crystal	space group	theory	volume [Å³/atom]	experiment
CoV$_{11}$	Immm	PET-OMat-S (machine-learned potential)	13.1	-
ordered Zr$_{0.5}$Ti$_{1.5}$Mn	P4/mmm	PET-OMat-S (machine-learned potential)	15.5	-
AlPd$_{7}$Ge$_{2}$	I4/mmm	PET-MAD-S 1.6 (machine-learned potential)	15.6	-
ordered Mg$_{0.25}$Cd$_{0.75}$Te	P$\bar{4}$3m	PBEsol+D3(BJ)	33.3	-
ordered Mg$_{0.5}$Cd$_{0.5}$S	Pmmn	hybrid DFT (HSE06)	19.0	-
AgKSe	P4/nmm	vdW-DF	28.1	volume = 25.84 Å³/atom (diffraction)
Cu2AgInTiSe4	P-42m	MACE-MPA-0 (machine-learned potential)	26.7	-
CoRu$_{5}$Ta$_{4}$	C2/m	PET-OMat-S (machine-learned potential)	15.3	-